DFT results

Formula  Symmetry  Case  experiment  Method  Cell volume per atom [Å3/atom]
C11b Zr2Pd  -  -  volume 19.87 Å³/atom (diffraction)  LDA  19.0
tetragonal scheelite BiVO4  -  -  BiVO4 (Pbcn): volume 13.46 Å³/atom (diffraction)  HSE  12.7
Nb4Co3Ir intermetallic  I4/mmm  -  -  GGA-PBEsol  14.2
SrIn4 intermetallic  I4/mmm  -  -  HSE  29.5
Al2Ga2SbAs3  Pmm2  -  -  PET-OMat-S (machine-learned potential)  25.2
HfGaAl  Pmma  -  -  HSE  17.4
hcp Ru  -  -  volume 13.57 Å³/atom (diffraction)  GFN1-xTB (tight binding)  14.1
titanium sulfide (TiS2)  P42/mnm  -  TiS2 (C2/m): volume 39.12 Å³/atom (diffraction)  LDA+U  19.1
LaPdMnGe2  I-4m2  -  -  r2SCAN+rVV10  19.3
TiSnS3Se  Pm  at 8 GPa  -  rVV10  19.7
SnGeSeTe  R3m  +1.5% biaxial strain in the (0001) plane  -  BEEF-vdW  30.5
Ge3Si2C  I-4m2  at 5 GPa  -  PET-OMAD-S (machine-learned potential)  17.1